First-principles data

Crystal & Symmetry & Case & Theory & Remark & Result & experiment \\
\hline
GeSi$_{3}$C$_{4}$ & P3m1 & uniaxial [0001] strain of -1.5% & WC & - & hole effective mass (harmonic mean over directions) 0.546 m_e & - \\
ZnSiO3 & C2/m & -2.4% biaxial strain in the (010) plane & CHGNet 0.3.0 (machine-learned potential) & - & strain-induced change in total energy 11.28 meV atom⁻¹; average in-plane normal stress (+ tensile, − compressive) -8.169 GPa & - \\
ZrPtSi & Pnma & +5.4% shear strain between [001] and [010] & PBE & without LO-TO splitting & highest optical phonon frequency at Γ 384 cm⁻¹ & - \\
Ga$_{2}$AlP$_{2}$As & P3m1 & under biaxial strain of -3.6% in the (0001) plane, other dimensions fixed & HSE06@PBE & - & calculated minimum direct band gap 2.467 eV & - \\
PdAuIn8 & C222 & - & PBE & - & volume 25.3 Å3/atom & - \\
Li4Cr3NiO8 & R-3m & - & PET-OMat-S (machine-learned potential) & not the ground state & bulk modulus K 122 GPa & - \\
ScBi$_{2}$AlO$_{6}$ & R3 & - & PBEsol & - & calculated minimum direct band gap 2.977 eV & - \\
FeCo$_{2}$NiB$_{4}$ & Amm2 & - & r2SCAN & - & density of states within about 0.2 eV of the Fermi energy 0.374 states/eV per atom; spin polarization near E$_{F}$ 6.36 %; highest spin magnetic moment among all atomic sites 1.189 μ_B & - \\
SnGe & I-4m2 & +3.6% uniaxial strain along [110] & PBE & - & strain averaged over the two transverse directions -0.994 % & - \\
PtHg2 & P4/mmm & -1.5% uniaxial strain along [110] & PBEsol & - & volume 21.9 Å3/atom & unstrained PtHg2 (P4/mmm): volume 21.33 Å³/atom (diffraction) \\
LiC & Immm & - & r2SCAN & - & calculated minimum direct band gap 3.802 eV & - \\
TaNb$_{2}$C$_{3}$ & P2/m & - & PBE & - & density of states within about 0.4 eV of the Fermi energy 0.347 states/eV per atom & - \\